Simulation summary

Crystal & Symmetry & System & Method & Result & measured \\
\hline
MoReGaC & P$\bar{3}$m1, no. 164 & - & HISS & V/N 12.9 Å³/atom & - \\
AgCu & P4/mmm, no. 123 & - & DFT-r2SCAN & near-Fermi-level density of states (DOS, window half-width ≈ 0.2 eV) 0.273 states/eV per atom & - \\
C$_{6}$Cl$_{6}$ & P2$_{1}$/c, no. 14 & - & GW (G0W0@r²SCAN) & theoretical E$_{gap}$ 6.04 eV & - \\
cubic SrNbO$_{3}$ & - & - & DFT-r2SCAN & V/N 13.2 Å³/atom & SrNbO3 (Pnma): volume 13.07 Å³/atom (diffraction) \\
RbMg$_{4}$Bi$_{3}$ & P4/mmm, no. 123 & - & DFT (LDA) & V/N 30.6 Å³/atom & - \\
As$_{4}$Se$_{3}$ & R$\bar{3}$m, no. 166 & - & rev-vdW-DF2 & heat of formation -0.09 eV atom⁻¹ & - \\
ordered In$_{0.25}$Ga$_{0.5}$Al$_{0.25}$As & I$\bar{4}$, no. 82 & - & PET-OMat-S (machine-learned potential) & heat of formation -0.33 eV atom⁻¹ & - \\
SbGaO$_{3}$ & Pnma, no. 62 & fixed SbInO$_{3}$ cell & DFT-HSE06 & strong-absorption edge at α = 10 × 10⁴ cm⁻¹ 3.652 eV; power reflection coefficient at 589 nm 16.25 %; n at 589 nm 2.351; extinction coefficient κ (λ = 589 nm) 0.000; n at 193 nm 2.381; extinction coefficient κ (λ = 193 nm) 0.911 & - \\